Calculated properties

When Ta2CN (P3m1) is calculated with GGA-PBEsol (remark: doubtful), the enthalpy of formation is -0.4 eV atom⁻¹. We ran SCAN on α-TiO and found that its DOS near E_F (about ±0.2 eV) is 0.345 states/eV per atom. We ran GGA-PBEsol on W2CO (P-6m2) (in the Nb2CO lattice) and found that its DOS near E_F (about ±0.2 eV) is 0.442 states/eV per atom and its Fermi velocity averaged over the Fermi surface is 5.523 10⁵ m/s. We ran PBE+D3(BJ) on BaBiSe2Br (I4mm) and found that its DOS near E_F (about ±0.2 eV) is 0.258 states/eV per atom, its elastic stiffness constant C11 is 47.38 GPa, its elastic stiffness constant C12 is 34.78 GPa, its elastic stiffness constant C13 is 7.59 GPa, its elastic stiffness constant C33 is 32.58 GPa and its elastic stiffness constant C44 is -8.77 GPa. When BaSr2Ru3O9 (Cmmm) (biaxially strained by -1.5% in the (100) plane) is calculated with GGA-PBE (remark: doubtful), the total magnetic moment per atom is 0.3 μ_B/atom. When Cr2MnAs3 (P-3m1) is calculated with GGA-PBEsol, the average volume per atom is 15 Å³/atom. Measurements on SiC (24-layer polytype, R3m) find a volume of 10.37 Å³/atom (diffraction). We ran PET-MAD-S 1.6 (machine-learned potential) on SiC (Imm2) and found that its average volume per atom is 11 Å³/atom. When PbSb (P6/mmm) is calculated with r²SCAN+rVV10, the DOS near E_F (about ±0.2 eV) is 0.535 states/eV per atom and the Fermi velocity averaged over the Fermi surface is 13.61 10⁵ m/s.